Computed values

| Compound | Symmetry | experiment | Theory | Remark | Result |
|---|---|---|---|---|---|
| Heusler Ni2TiGa | - | formation enthalpy -170 kJ/mol, or -0.4405 eV/atom (298 K, direct reaction calorimetry) | the RPA on formation and cohesion (on r2SCAN's orbitals) | from hcp Ti | formation energy by the RPA -0.55 eV per atom |
| AgCuS | Cmcm | - | the RPA on formation and cohesion (on r2SCAN's orbitals) | - | formation energy by the RPA -0.18 eV per atom; cohesive energy by the RPA 3.09 eV per atom |
| HfN | P6_3/mmc, No. 194 | HfN (NaCl type, Fm-3m): formation enthalpy -369.4 kJ/mol, or -1.914 eV/atom, cohesive energy 8.03 eV per atom | the RPA on formation and cohesion (on r2SCAN's orbitals) | - | formation energy by the RPA -1.80 eV per atom; cohesive energy by the RPA 7.36 eV per atom |
| 1T-GeTe2 | P-3m1, No. 164 | - | the RPA on formation and cohesion (on r2SCAN's orbitals) | - | formation energy by the RPA 0.11 eV per atom; cohesive energy by the RPA 2.66 eV per atom |
| Ti3ZnN | Cmcm, No. 63 | - | the RPA on formation and cohesion (on r2SCAN's orbitals) | from hcp Ti | formation energy by the RPA -0.89 eV per atom |
| HfTi3N4 | Cmmm | - | the RPA on formation and cohesion (on r2SCAN's orbitals) | from hcp Ti | formation energy by the RPA -1.76 eV per atom |
| Cu8Ge3 | C2/m, No. 12 | - | the RPA on formation and cohesion (on r2SCAN's orbitals) | - | formation energy by the RPA 0.03 eV per atom; cohesive energy by the RPA 3.39 eV per atom |
| Ta2Al4C5 | R-3m, No. 166 | - | the RPA on formation and cohesion (on r2SCAN's orbitals) | - | formation energy by the RPA -0.40 eV per atom; cohesive energy by the RPA 6.26 eV per atom |
| In5Sn | Cmmm | - | the RPA on formation and cohesion (on r2SCAN's orbitals) | from fcc In and white Sn | formation energy by the RPA 0.02 eV per atom |